The W_Te⁰ defect (next to 3 W) in NbWTe₄ [P-6m2, hexagonal] (calculated in a cell of 24 atoms) was studied in rev-vdW-DF2, where its DOS within ~0.4 eV of EF equals 0.602 states/eV per atom.
cubic SrTiO₃ [Pm-3m, cubic] was studied in DFT-LDA, where its mean atomic volume equals 11.5 Å^3/atom. In the lab, SrTiO3 (Pm-3m) shows a volume of 11.91 Å³/atom (diffraction).
Within DFT-LDA, Mn₃Ga(0001) surface [P6₃/mmc, hexagonal] (4.0 Å slab) is found to have a surface energy of 2.08 J/m^2.
A (100) slab of nadorite (PbSbO₂Cl) (8.5 Å slab) was studied in GGA-PBEsol, where its theoretical minimum direct band gap equals 1.331 eV.
TaSnSe₄ [P2/m, monoclinic] was studied in DFT-LDA, where its DOS within ~0.2 eV of EF equals 0.437 states/eV per atom.
Within GGA-PBE, RuFe₂ [Fmmm, orthorhombic] is found to have an E_f of 0.18 eV atom⁻¹.
The Sr_K defect in K₂CaC₂O₆ [R-3m, rhombohedral] (1 out of 8) was studied in DFT-LDA (remark: doubtful: the moment doesn't fit the electron count, so bands are partly filled on this k-mesh), where its theoretical largest spacing between adjacent energy levels near the Fermi level equals 3.492 eV and its theoretical HOMO-LUMO energy gap ΔEHL equals 0.000 eV.
Within PBE+D3, the S_Se⁰ defect in ordered GaSe₀.₂₅S₀.₇₅ [Imm2, orthorhombic] (calculated in a cell of 32 atoms) is found to have a theoretical largest spacing between adjacent energy levels near the Fermi level of 1.302 eV and a theoretical HOMO-LUMO energy gap ΔEHL of 1.302 eV.
Cr₂TiS₄(001) surface [C2/m, monoclinic] (5.3 Å slab) was studied in GGA-PBEsol, where its DOS within ~0.2 eV of EF equals 0.757 states/eV per atom, its near-EF spin polarization equals 23.25 % and its max. atomic spin moment ms equals 1.346 μ_B.
Within r²SCAN, a free-standing 2D crystal of LiNH₂O₃ [P2₁/c, monoclinic] (layer number N = 1) is found to have an ionisation energy of 6.54 eV.
TaWO₄ [Cmmm, orthorhombic] was studied in revPBE, where its E_f equals -2.02 eV atom⁻¹.
Within GGA-PBEsol, RuCoNi₂ [Cm, monoclinic] is found to have a theoretical energy band gap of 0.00 eV.